Q: What does DFT-PBEsol give for a (010)-oriented surface of Ca4PBr5 (space group C2/m) (8.3 Å slab)?
A: The ionization potential is 4.28 eV.

Task: estimate the BEEF-vdW result for a (100)-oriented surface of BaGaAlTe4 (space group P4/nbm) (8.4 Å slab).
Answer: ionization potential 5.74 eV

Task: estimate the DFT-HSE06 result for a (11-20)-oriented surface of SrCuBi (space group R3m) (9.1 Å slab).
Answer: ionization potential 3.58 eV

Q: What does DFT-PBEsol give for the (110) surface of monoclinic HfO2 (space group P21/c) (7.2 Å film)?
A: The ionization potential is 6.07 eV.

Q: What does HISS give for a (110)-oriented surface of InGaAlP3 (space group Cmc21) (11.6 Å slab)?
A: The ionization potential is 6.14 eV.

Q: What does DFT-PBEsol give for a (110)-oriented surface of Ba2MgBi2 (space group Cmc21) (19.2 Å slab)?
A: The ionization potential is 2.88 eV.

Task: estimate the TASK result for the (100) surface of RbCl2 (space group I4/mmm) (9.0 Å film).
Answer: ionization potential 6.18 eV

Q: What does HLE16 give for a (100)-oriented surface of ordered Cd0.2Hg0.6Zn0.2Te (space group Imm2) (9.1 Å slab)?
A: The ionization potential is 6.50 eV.

Task: estimate the optB88-vdW result for the (100) surface of BaLaNO (space group Pca21) (11.1 Å film).
Answer: ionization potential 1.69 eV

Task: estimate the rMS-RPBEl result for a (010)-oriented surface of ordered Ga0.5Al0.5As0.25Sb0.75 (space group Cm) (4.3 Å slab).
Answer: ionization potential 5.07 eV

Q: What does DFT-PBEsol give for a (100)-oriented surface of TlHfS2F (space group P21/m) (15.0 Å slab)?
A: The ionization potential is 6.02 eV.

Q: What does r2SCAN+D3(BJ) give for a sheet of In2Te5 (diindium pentatelluride) (space group C2/m) (4 ML)?
A: The ionization potential is 5.10 eV.

Q: What does HSE06+D3 give for a sheet of ordered Hf0.8Zr0.2Se2 (space group C2/m) (1 ML)?
A: The ionization potential is 6.12 eV.

Q: What does r2SCAN+SOC give for the (11-20) surface of CdInSbS (space group R3m) (4.4 Å film)?
A: The ionization potential is 5.53 eV.

Q: What does DFT (LDA) give for a sheet of SrI2 (strontium iodide) (space group R-3m) (2 ML)?
A: The ionization potential is 6.81 eV.

Task: estimate the LAK result for a (100)-oriented surface of NaBGeO4 (space group I-4) (4.8 Å slab).
Answer: ionization potential 6.11 eV

Task: estimate the TASK result for the (010) surface of YbBr2 (space group Pnnm) (13.5 Å film) (remark: 4f levels left out).
Answer: ionization potential 7.95 eV

Q: What does rVV10 give for a sheet of Sn3Pt2S10 (space group C2/m) (1 ML)?
A: The ionization potential is 6.53 eV.

Task: estimate the DFT-r2SCAN result for a (001)-oriented surface of PtS2 (platinum disulfide) (space group Fd-3m) (12.5 Å slab).
Answer: ionization potential 5.71 eV

Task: estimate the HISS result for a (11-20)-oriented surface of BaFeTeO6 (space group P312) (7.6 Å slab) (remark: doubtful).
Answer: ionization potential 7.32 eV

Q: What does r2SCAN+rVV10 give for a (010)-oriented surface of ScBi3O6 (space group P21/c) (12.3 Å slab)?
A: The ionization potential is 5.69 eV.

Q: What does TM give for a (010)-oriented surface of SrTiO3 (STO) (space group P21/m) (3.8 Å slab)?
A: The ionization potential is 5.22 eV.
In the lab, SrTiO3 (cubic perovskite, Pm-3m) shows an ionisation energy of 7.5 eV ((001) face, photoelectron spectroscopy).

Q: What does DFT-PBEsol give for a (010)-oriented surface of Cs2PbZn2S4 (space group C2/m) (8.1 Å slab)?
A: The ionization potential is 4.17 eV.

Q: What does r2SCAN+D3(BJ) give for a (010)-oriented surface of SrYAgSTe2 (space group Cmcm) (14.3 Å slab)?
A: The ionization potential is 3.64 eV.